Compound & Space group & System & experiment & Functional & Remark & Result \\
\hline
zinc-blende ZnS & F-43m & - & band gap = 3.54 eV (sphalerite, 298 K) & HSE & - & computed E$_g$^dir 3.303 eV; energy difference ΔE with respect to the P63mc phase -0.47 meV/atom \\
In6Se5S & P3m1 & - & - & rSCAN & - & computed bandgap energy 0.8 eV \\
WPtGe & Pnma & - & - & optB88-vdW & - & DOS near E$_F$ (about ±0.4 eV) 0.630 states/eV per atom \\
COTe & R3m & pressurized to 0.5 GPa & - & HSE06+D3 & - & computed E$_g$^dir 3.960 eV; m$_h$* (harmonic average over directions) 1.458 m_e \\
La$_2$MoO$_6$ & I-42m & pressurized to 6 GPa & La2MoO6 (I-42m) at ambient pressure: band gap = 3.65 eV (powder, absorption edge from reflection spectrum) & HSE & - & computed E$_g$^dir 5.027 eV; median of the energy distribution of optical transitions 9.574 eV \\
KAg$_2$PCl$_6$ & R3 & - & - & TASK & - & electron effective mass 3.32 m_e \\
Li$_2$MoF$_6$ (lithium hexafluoromolybdate(IV)) & P312 & - & - & rSCAN & - & computed bandgap energy 0.0 eV \\
HgSnSTe & P4/mmm & pressurized to 2 GPa & - & LDA & - & DOS near E$_F$ (about ±0.2 eV) 0.249 states/eV per atom; mean carrier speed at the Fermi energy 7.892 10⁵ m/s \\
PbBr$_2$ (lead dibromide) & R-3m & - & PbBr2 (Pnma): band gap = 4.1 eV (8 K, two-photon excitation spectroscopy) & HSE & - & computed bandgap energy 3.4 eV \\
SbNO2F6 & Cmmm & - & - & LDA & doubtful & m$_h$* (harmonic average over directions) 4.365 m_e \\
Mg8Pt4Pd2ZnCu & P2/m & - & - & r²SCAN & - & mean Cu-site bond distance (CN = 14) 2.899 Å \\
IrCu2Al4 & Cmmm & - & - & MACE-MPA-0 (machine-learned potential) & - & K$_0$ 150 GPa \\
CsNa$_2$AsSe$_4$ & I-42m & - & - & AK13 & - & computed E$_g$^dir 2.198 eV \\
Zr$_3$Pt$_4$Sb$_2$As$_2$ & I-42m & - & - & AM05 & - & computed bandgap energy 0.6 eV \\
Sc$_2$Ir$_3$PdSi$_4$ & P-4m2 & - & - & HSEsol & - & computed bandgap energy 0.0 eV \\
Ti$_2$TaMoC$_3$ & P1 & - & - & PET-MAD-S 1.6 (machine-learned potential) & - & volume per atom 12 Å³/atom \\